Calculated properties

| Crystal | Symmetry | System | Theory | Remark | Mean atomic volume [A^3/atom] | measured |
|---|---|---|---|---|---|---|
| Sn₄Si₃C | P3m1 | (0001) biaxial strain, ε = +0.75% | hybrid DFT (HSE06) | - | 24 | - |
| IrAlO₄ | I4₁md | - | DFT-LDA | - | 9 | - |
| MgZnO₂ | P4/nmm | P = 3 GPa | PET-OMAD-S (machine-learned potential) | - | 9 | - |
| MgTiN2 | R-3m | - | hybrid DFT (HSE06) | - | 10 | - |
| CdHfN2 | R-3m | -0.8% biaxial strain in the (0001) plane | SCAN+rVV10 | - | 12 | - |
| SiZrCN | R3m | - | OFR2 | - | 10 | - |
| MgHfPtPd | F-43m | - | DFT (r2SCAN) | - | 17 | - |
| CdZn₅Se₆ | P4̄m2 | - | DFT (r2SCAN) | - | 24 | - |
| Ge₂BiSbTe₅ | Cm | - | SG4 | - | 30 | - |
| VCu | Cmmm | - | r2SCAN+SOC | - | 12 | - |
| MgSiSe₃ | R3̄ | - | DFT (r2SCAN) | - | 21 | - |
| Cu2CdSnSe3Te | Cm | -1% biaxial strain in the (010) plane | PET-OMAD-S+D3(BJ) (machine-learned potential) | - | 24 | - |
| Fe₂InGe | Fm3̄m | - | DFT-LDA | not the ground state; doubtful | 13 | - |
| TiAgCu₄ | F4̄3m | - | hybrid DFT (HSE06) | - | 13 | - |
| Be₄ZrTi | Immm | (001) biaxial strain, ε = +1% | DFT (r2SCAN) | - | 13 | - |
| BaVSbO₆ | P312 | - | r2SCAN+D3(BJ) | - | 15 | - |
| BaMg₂Ge₂ | Fmmm | - | DFT (r2SCAN) | - | 25 | BaMg2Ge2 (I4/mmm): volume 24.71 Å³/atom (diffraction) |
| YScPtPd | F-43m | - | DFT (PBEsol) | - | 19 | - |
| CsRbNiO2 | Cmcm | - | DFT (r2SCAN) | - | 25 | - |
| ZrPt₂S₂Se₄ | P3m1 | - | DFT-LDA | - | 20 | - |
| Sn₃Si₆C | Cm | - | PET-MAD-S 1.6 (machine-learned potential) | - | 22 | - |
| AsSBr | P1̄ | - | rVV10 | - | 26 | - |
| Rb₃CuI₂ | Immm | (001) biaxial strain, ε = +0.5% | LDA+U | - | 43 | - |
| TiTaNi2Al4 | Pmm2 | -1% uniaxial strain along [001] | DFT (r2SCAN) | - | 14 | - |
| ZnCdGa₄O₈ | C2/m | - | HISS | - | 11 | - |
| magnesium sesquicarbide | C2/m | - | optPBE-vdW | - | 11 | - |
| Ba₃Ti₂O₇ | Fmm2 | P = 7.5 GPa | MACE-MPA-0 (machine-learned potential) | - | 14 | - |
| LuZrTi₂P₂ | I4mm | (001) biaxial strain, ε = +0.75% | r2SCAN+D3(BJ) | - | 17 | - |
| YScCdAg | P4mm | - | PET-MAD-S 1.6 (machine-learned potential) | - | 23 | - |
| Ag2InGaSeTe3 | P1 | at 2 GPa | hybrid DFT (HSE06) | - | 30 | - |
| SnGeS₄ | I4̄ | (100) biaxial strain, ε = +4.5% | hybrid DFT (HSE06) | - | 29 | - |
| B2Cl3I3 | Pm | at 4.5 GPa | rVV10 | - | 25 | - |